Simulation summary

DFT-PBEsol predicts that CrNbTiN₃ (space group No. 156) has a unit-cell edge length a of 3.007 Å, a c of 7.214 Å, a mass density of 6.900 g/cm3 and an average nearest-neighbour interatomic distance of 2.088 Å.

DFT-PBEsol predicts that PbSn₃Ga₄ (space group No. 121) (under an applied pressure of 0.5 GPa) has a unit-cell edge length a of 7.738 Å, a c of 6.143 Å, a mass density of 7.605 g/cm3, an average nearest-neighbour interatomic distance of 2.820 Å, a minimum first-shell coordination distance d_min of Sn of 2.795 Å and a longest Sn–X distance (X = first-shell neighbor) of 3.071 Å.

DFT-PBEsol predicts that YCaPS (space group No. 123) has a unit-cell edge length a of 3.964 Å, a c of 5.642 Å, a mass density of 3.598 g/cm3, an average nearest-neighbour interatomic distance of 2.803 Å, a minimum first-shell coordination distance d_min of Y of 2.803 Å and a longest Y–X distance (X = first-shell neighbor) of 2.821 Å.

DFT-r2SCAN predicts that TaSiCSn (space group No. 25) (under an applied pressure of 2.5 GPa) has a unit-cell edge length a of 2.960 Å, a b lattice parameter of 3.076 Å, a c of 7.279 Å, a mass density of 8.514 g/cm3, an average nearest-neighbour interatomic distance of 2.125 Å and a minimum first-shell coordination distance d_min of Ta of 2.686 Å.

DFT-PBEsol predicts that Nb₄C₃Si MAX phase has a unit-cell edge length a of 3.151 Å, a c of 22.88 Å, a mass density of 7.355 g/cm3, an average nearest-neighbour interatomic distance of 2.251 Å, a minimum first-shell coordination distance d_min of C of 2.162 Å and a longest C–X distance (X = first-shell neighbor) of 2.243 Å.

r2SCAN+D3(BJ) predicts that Mo₄S₃Se₄Te (space group No. 8) (uniaxial strain ε = -0.8% along [010]) has a unit-cell edge length a of 26.57 Å, a b lattice parameter of 3.253 Å, a c of 5.683 Å, a mass density of 6.392 g/cm3, an average nearest-neighbour interatomic distance of 2.469 Å and a minimum first-shell coordination distance d_min of Se of 2.517 Å.

DFT-PBEsol gives Al₂ScN₃ (space group No. 156) ((0001) plane strained biaxially by -1%) a unit-cell edge length a of 3.161 Å, a c of 7.992 Å, a mass density of 3.384 g/cm3, an average nearest-neighbour interatomic distance of 1.920 Å, a minimum first-shell coordination distance d_min of N of 1.891 Å and a longest N–X distance (X = first-shell neighbor) of 2.129 Å.

DFT-PBE gives Ni₂FeMn (space group No. 99) a unit-cell edge length a of 2.466 Å, a c of 7.234 Å, a mass density of 8.611 g/cm3 and an average nearest-neighbour interatomic distance of 2.466 Å.

DFT-PBE gives wurtzite GaP (space group No. 186) ((0001) plane strained biaxially by -0.5%) a unit-cell edge length a of 3.864 Å, a c of 6.409 Å, a mass density of 4.036 g/cm3, an average nearest-neighbour interatomic distance of 2.374 Å, a minimum first-shell coordination distance d_min of Ga of 2.374 Å and a longest Ga–X distance (X = first-shell neighbor) of 2.392 Å. Measurements on GaP (P63mc) find a = 3.839, c = 6.34 Å (nanostructure, powder X-ray diffraction). Measurements on unstrained GaP (zincblende, F-43m) find a density of 4.13 g/cm³ (300 K).

DFT-PBEsol gives InScN₂ (space group No. 156) a unit-cell edge length a of 3.536 Å, a c of 5.461 Å, a mass density of 5.274 g/cm3 and an average nearest-neighbour interatomic distance of 2.111 Å.

DFT-PBE predicts that Al₅CoTaTi (space group No. 123) has a unit-cell edge length a of 3.800 Å, a c of 8.424 Å, a mass density of 5.769 g/cm3 and an average nearest-neighbour interatomic distance of 2.687 Å.

DFT-PBEsol gives Al₂SiO₅ (space group No. 58) (uniaxial strain ε = +1.5% along [001]) a unit-cell edge length a of 7.751 Å, a b lattice parameter of 7.895 Å, a c of 5.667 Å, a mass density of 3.103 g/cm3, an average nearest-neighbour interatomic distance of 1.711 Å and a minimum first-shell coordination distance d_min of O of 1.629 Å. As measured, Al2SiO5 (Pnnm) has a = 7.799, b = 7.905, c = 5.559 Å (295 K, diffraction, on the paper's own axes). As measured, unstrained Al2SiO5 (andalusite, Pnnm) has a density of 3.18 g/cm³ (specific gravity of mineral).

DFT-PBEsol predicts that NiCoFeMn (space group No. 25) has a unit-cell edge length a of 2.437 Å, a b lattice parameter of 3.474 Å, a c of 4.886 Å, a mass density of 9.168 g/cm3 and an average nearest-neighbour interatomic distance of 2.396 Å.

DFT-PBE predicts that K₂Rb₂PCl (space group No. 166) has a unit-cell edge length a of 5.852 Å, a c of 25.99 Å, a mass density of 2.040 g/cm3 and an average nearest-neighbour interatomic distance of 3.278 Å.

DFT-PBEsol predicts that CoFeCeGe₂ (space group No. 119) ((001) plane strained biaxially by -1%) has a unit-cell edge length a of 3.958 Å, a c of 9.990 Å, a mass density of 8.492 g/cm3, an average nearest-neighbour interatomic distance of 2.466 Å, a minimum first-shell coordination distance d_min of Ce of 3.088 Å and a longest Ce–X distance (X = first-shell neighbor) of 3.187 Å.

DFT-PBEsol gives CuPt-ordered GaAlAs2 (space group R3m) (+2.4% uniaxial strain along [0001]) a unit-cell edge length a of 4.004 Å, a c of 20.17 Å, a mass density of 4.386 g/cm3, an average nearest-neighbour interatomic distance of 2.468 Å, a minimum first-shell coordination distance d_min of Ga of 2.471 Å and a longest Ga–X distance (X = first-shell neighbor) of 2.499 Å.

DFT-PBE predicts that Sr3HfTi2O9 (space group P4/mmm) (at 8 GPa) has a unit-cell edge length a of 3.968 Å, a c of 11.80 Å, a mass density of 6.085 g/cm3, an average nearest-neighbour interatomic distance of 2.111 Å, a minimum first-shell coordination distance d_min of O of 1.906 Å and a longest O–X distance (X = first-shell neighbor) of 2.075 Å.

DFT-PBEsol predicts that Ru₂Sr₃O₅Br₂ (space group No. 139) ((001) plane strained biaxially by -1.5%) has a unit-cell edge length a of 3.904 Å, a c of 26.55 Å, a mass density of 5.785 g/cm3, an average nearest-neighbour interatomic distance of 2.324 Å, a minimum first-shell coordination distance d_min of Sr of 2.543 Å and a longest Sr–X distance (X = first-shell neighbor) of 2.958 Å.

PBE+D3(BJ) gives ReMo₂NbS₈ (space group No. 187) ((0001) plane strained biaxially by +0.8%) a unit-cell edge length a of 3.228 Å, a c of 23.68 Å, a mass density of 5.653 g/cm3, an average nearest-neighbour interatomic distance of 2.417 Å, a minimum first-shell coordination distance d_min of S of 2.387 Å and a longest S–X distance (X = first-shell neighbor) of 2.449 Å.

DFT-r2SCAN predicts that ZnGeN₂ (space group No. 46) has a unit-cell edge length a of 5.525 Å, a b lattice parameter of 7.409 Å, a c of 5.264 Å, a mass density of 5.117 g/cm3 and an average nearest-neighbour interatomic distance of 1.857 Å.

DFT-PBEsol gives Bi₄GaIn₃ (space group No. 25) ((100) plane strained biaxially by -1.2%) a unit-cell edge length a of 4.926 Å, a b lattice parameter of 9.557 Å, a c of 4.769 Å, a mass density of 9.244 g/cm3, an average nearest-neighbour interatomic distance of 3.057 Å and a minimum first-shell coordination distance d_min of Bi of 3.019 Å.

DFT-PBE gives SnSiO4 (space group Cmmm) (+0.5% uniaxial strain along [001]) a unit-cell edge length a of 6.314 Å, a b lattice parameter of 6.500 Å, a c of 2.994 Å, a mass density of 5.697 g/cm3, an average nearest-neighbour interatomic distance of 1.855 Å and a minimum first-shell coordination distance d_min of O of 1.772 Å.

DFT-PBE predicts that Ta6Cr3Co3C2 (space group Imm2) has a unit-cell edge length a of 8.038 Å, a b lattice parameter of 8.072 Å and a c of 11.42 Å.

PBE+D3(BJ) predicts that AlB₃N₄ (space group No. 44) has a unit-cell edge length a of 2.629 Å, a b lattice parameter of 27.20 Å, a c of 4.486 Å, a mass density of 2.390 g/cm3 and an average nearest-neighbour interatomic distance of 1.500 Å.